DFT results

We ran PBE on MnFe₂P₆ (Pnnm, No. 58) and found that its signed distance to the hull of all other phases (positive above) is 19 meV per atom and its D(E_F) is 0.28 per eV per atom. We ran r2SCAN on BaBe4O5 (Fmm2) and found that its magnetization M is 0.00 Bohr magnetons per atom. We ran r2SCAN on ordered Rb₀.₅Na₁.₅ThF₆ (P3, No. 143) and found that its average volume per atom is 15.0 Å3/atom. When LiBO₂ (P4̄m2, No. 115) is calculated with HSE06, the E_f is -2.32 eV per atom. Experimentally, LiBO2 (P21/c) has a formation enthalpy of -1032.2 kJ/mol, or -2.6745 eV/atom (298.15 K). When Sb2O2S (Pmmn) is calculated with r2SCAN+D4, the magnetization M is 0.00 Bohr magnetons per atom. When Ni₂Ga₃Bi (P3̄m1, No. 164) (no spin) is calculated with r2SCAN, the density is 8.44 g/cc, the cohesive energy per atom is 3.65 eV per atom and the D(E_F) is 0.31 per eV per atom. When CoOsO₄ (I4̄, No. 82) is calculated with PBE, the maximum local magnetic moment is 1.78 μ_B, the μ_0M is 0.10 T, the abs(P(E_F)) is 70 % and the energy gain of the FM state over the most stable alternative spin configuration is 120 meV per magnetic atom. When BeGa₂S₄ (I4̄, No. 82) is calculated with HSEsol, the calculated band-gap energy is 3.75 eV. We ran r2SCAN on Ca₂AlSbO₆ (R3̄, No. 148) and found that its average volume per atom is 11.1 Å3/atom. When KVF₃ (P6₃/mmc, No. 194) is calculated with PBE, the magnetization M is 0.00 Bohr magnetons per atom. When KGd₄O₂N₃ (R3̄m, No. 166) is calculated with HSE06, the density is 7.73 g/cc. When LiFe₆Ge₆ (P6/mmm, No. 191) is calculated with r2SCAN, the maximum local magnetic moment is 2.39 μ_B, the μ_0M is 0.00 T, the abs(P(E_F)) is 0.0 % and the energy gain of the FM state over the most stable alternative spin configuration is -37 meV per magnetic atom. When H₂SiO (R3̄, No. 148) is calculated with r2SCAN+D4, the density is 1.34 g/cc and the signed distance to the hull of all other phases (positive above) is 87 meV per atom. When Li₃N₄ (I4/mmm, No. 139) is calculated with r2SCAN, the density is 1.69 g/cc, the signed distance to the hull of all other phases (positive above) is 108 meV per atom, the cohesive energy per atom is 3.65 eV per atom and the D(E_F) is 0.28 per eV per atom. When BeSiP2 (P-4m2) is calculated with PBE, the magnetization M is 0.00 Bohr magnetons per atom. We ran r2SCAN+rVV10 on BaAl2Si2 (I4/mmm) and found that its average volume per atom is 22.7 Å3/atom. Experiment gives BaAl2Si2 (Pnma) a volume of 23.12 Å³/atom (10 K, diffraction).